Simulation summary

LaYAl2O6 (Imm2); PBE0@PBE; calculated bandgap: 6.8 eV
trigonal ordered InP0.5As0.5 (P3m1); SevenNet-0 (machine-learned potential); wavenumber of the lowest-lying optical phonon at the Brillouin zone centre (negative if imaginary): 37.27 1/cm
HfTi2SiO8 (Pmmm), at 5 GPa; B3LYP; calculated Eg (direct): 3.165 eV
trigonal Sc2YN3 (P-3m1), +1% equibiaxial strain in (0001); r²SCAN; calculated bandgap: 0.3 eV
rhombohedral PbBaOS (R3m), -1% axial strain in the [0001] direction; GGA-PBE; strain energy: 0.476 meV per atom; applied uniaxial stress (σ > 0 for tension): -0.541 GPa
trigonal AlBN2 (P3m1), +3% equibiaxial strain in (0001); GGA-PBEsol (remark: without LO-TO splitting); highest-frequency Γ mode without LO–TO splitting: 1017 1/cm
rhombohedral ZrAl2SrO6 (R32), 6 GPa; PET-MAD-S 1.6 (machine-learned potential); atomic volume: 10 Å3/atom
hexagonal LaBr3 (P6_3/m), +2.4% equibiaxial strain in (0001); GW (G₀W₀@PBE); calculated Eg (direct): 5.970 eV; vs experiment: unstrained LaBr3 (P63/m): optical gap = 5.4 eV (10 K, synchrotron luminescence excitation spectra)
rhombohedral ordered Cd0.5Zn0.5Te (R3m); revTPSS; atomic volume: 32 Å3/atom
monoclinic Co5SbO12 (C2/m), sheared by +2.25% between the [010] and [001] axes; PBE+D3(BJ); net spin moment: 0.2 μ_B/atom
CsCl-type CoSi (Pm-3m); rSCAN; DOS within ~0.2 eV of EF: 0.364 states/eV per atom; degree of spin polarisation around EF: -46.86 %; highest spin magnetic moment among all atomic sites: 0.937 μB
GaS (P63mc); PBE+D3(BJ); effective mass of electrons: 0.49 mₑ
ordered AlSe0.5S0.5, sheet; r²SCAN (remark: without LO-TO splitting); highest-frequency Γ mode without LO–TO splitting: 480 1/cm
monoclinic CoRuSi2 (P2_1); r²SCAN; DOS within ~0.2 eV of EF: 0.071 states/eV per atom; degree of spin polarisation around EF: 40.55 %; highest spin magnetic moment among all atomic sites: 0.996 μB
TaSnSe4, sheet; GGA-PBEsol; enthalpy of formation: -0.5 eV atom⁻¹
TiN; RPBE (remark: without LO-TO splitting); highest-frequency Γ mode without LO–TO splitting: 488 1/cm
trigonal Sn2GeC (P3m1); GGA-PBEsol; calculated bandgap: 0.0 eV
hexagonal RbGe2AsBr2 (P-6m2); GGA-PBEsol; wavenumber of the lowest-lying optical phonon at the Brillouin zone centre (negative if imaginary): 52.05 1/cm
trigonal ordered CuIn0.5Al0.5O2 (P-3m1); DFT-LDA (remark: without LO-TO splitting); highest-frequency Γ mode without LO–TO splitting: 771 1/cm
InGa4Sb5 (R3m); GGA-PBE; a-axis lattice constant: 4.454 Å; unit-cell parameter c: 54.62 Å; ρ: 5.321 g/cm³; ⟨dNN⟩: 2.705 Å
rhombohedral HfAl2CaO6 (R32), 12 GPa; MACE-MPA-0 (machine-learned potential); atomic volume: 10 Å3/atom
orthorhombic Sn2NiCu5 (Amm2), 10 GPa; GGA-PBEsol; DOS at the Fermi level: 0.368 states/eV per atom
monoclinic LaB3O6 (C2); GGA-PBEsol; atomic volume: 11 Å3/atom; vs experiment: LaB3O6 (C2/c): volume = 10.53 Å³/atom (diffraction)
trigonal Cd2MgSe2Te (P3m1); GLLB-SC; directionally averaged hole effective mass (harmonic mean): 0.390 mₑ